Computed values

| compound | space group | case | method | remark | result | experiment |
|---|---|---|---|---|---|---|
| Ag3Zn | Pm-3m | (111) surface, 6.9 Å film | DFT (PBEsol) | - | mean distance to the nearest neighbour 2.815 Å; distance between the film's outermost nuclei 4.686 Å; shortest distance between two atoms 2.803 Å | - |
| trinickel silicide | Pm3̄m | cobalt replacing nickel, 1 in 24 | DFT (PBEsol) | doubtful | density of states within about 0.4 eV of the Fermi level 0.558 states/eV per atom | - |
| Sr2GaVO6 | Fm-3m | Cl substituting for O, 1 in 24 | optB88-vdW | - | net spin moment of the cell 1.001 μB; largest spin moment on one atom 0.869 μB | - |
| molybdenum dioxide | Fd3̄m | - | SevenNet-l3i5 (machine-learned potential) | - | volume 15.2 Å³ per atom | MoO2 (P21/c): volume = 10.83 Å³/atom (diffraction) |
| In₂Ga₄P₅As | Pm | germanium replacing phosphorus (site 4 of 5), 20% Ge | DFT (PBE) | - | calculated gap between filled and empty levels 0.000 eV | - |
| boron nitride | P6̄m2 | - | revTPSS | doubtful: it includes the strain energy of another functional's geometry | formation energy -1.20 eV per atom | BN (hexagonal, P63/mmc): formation enthalpy = -252.3 kJ/mol (300 K) |
| ordered Si₀.₅Ge₀.₅ | P3m1 | neutral germanium vacancy defect (site 1 of 3), under +1.5% of biaxial strain in the (0001) plane ({111} on the underlying cubic axes), 24-atom cell | DFT (PBEsol) | - | mean outward shift of the defect site's first shell of neighbours -0.173 Å; largest shift of a host atom 0.463 Å | - |
| NiCdSn₂ | - | (10-10) film, about 7 Å thick (on the ordered crystal's own axes), with Pb for the outermost Sn | DFT (PBEsol) | - | mean distance to the nearest neighbour 2.614 Å; height between the outermost atoms 6.298 Å; distance from a replaced site to the nearest atom of the rest of the film 2.629 Å | - |
| 3R-WS2 | R3m | Sb substituting for S (site 1 of 2), 4.17% Sb | PBE+D3(BJ) | - | lattice constant a 3.175 Å; lattice constant c 18.09 Å; mean distance from the doped site to its 3 nearest neighbours 2.727 Å; change in volume per atom 0.942 % | - |
| B1 lead telluride (001) | - | 16.1 Å film | DFT (PBEsol) | - | surface energy 0.25 J/m² | - |
| Ga2Al3P3As2 | Cm | - | PET-OMAD-S (machine-learned potential) | - | lowest optical phonon at the zone centre (negative if imaginary) 71.69 cm⁻¹ | - |
| niobium arsenide (110) | I4₁md | 8.5 Å film | SevenNet-0 (machine-learned potential) | - | surface energy 1.32 J/m² | - |
| RuIn3 | P42/mnm | (001) surface, 11.1 Å film | DFT (PBE) | - | surface energy 1.25 J/m² | - |
| ordered Ge₀.₅Si₀.₅O₂ | Cmmm | fluorine replacing oxygen (next to 2 Ge and 1 Si), 1 in 16 | DFT-LDA | doubtful: it includes the strain energy of another functional's geometry | substitution energy 2.17 eV | - |
| Janus SnSSe | - | - | PBE+D3(BJ) | - | lattice constant a 3.754 Å; lattice constant c 5.911 Å; density 5.290 g/cm³; mean distance to the nearest neighbour 2.643 Å; mean spacing of the layers 5.911 Å | - |
| ordered W₀.₇₅Mo₀.₂₅Ge₀.₂₅Si₁.₇₅ | Pmm2 | - | DFT (PBEsol) | - | density of states within about 0.4 eV of the Fermi level 0.148 states/eV per atom | - |
| PdAu (001) | P2/m | 4.6 Å film | DFT (PBE) | - | density of states within about 0.2 eV of the Fermi level 0.799 states/eV per atom | - |
| ordered Hg₀.₅Zn₀.₅S₀.₅Se₀.₅ (112̄0) | R3m | 4.1 Å film | DFT (PBE) | - | mean distance to the nearest neighbour 2.374 Å; distance between the film's outermost nuclei 2.489 Å; shortest distance between two atoms 2.292 Å | - |
| B2 FeCo | - | manganese replacing iron, 1 in 16 | PET-OMat-S (machine-learned potential) | - | substitution energy -0.07 eV | - |
| In₂AlP₂As (100) | Imm2 | 8.3 Å film | DFT (PBE) | - | mean distance to the nearest neighbour 2.449 Å; distance between the film's outermost nuclei 6.808 Å; shortest distance between two atoms 2.337 Å | - |
| ordered W₀.₅Mo₀.₅ (010) | Cmmm | 13.5 Å film | DFT (PBE) | doubtful | density of states within about 0.2 eV of the Fermi level 0.711 states/eV per atom | - |
| beryllium | P6₃/mmc | - | DFT (PBEsol) | - | density of states within about 0.4 eV of the Fermi level 0.057 states/eV per atom | - |
| Heusler LuCu₂In | Fm3̄m | silver replacing copper, 25% Ag | LAK | - | density of states within about 0.4 eV of the Fermi level 0.315 states/eV per atom | - |
| HfWO4 | Cmmm | (010) surface, 3.5 Å film | r2SCAN meta-GGA | - | surface energy 1.30 J/m² | - |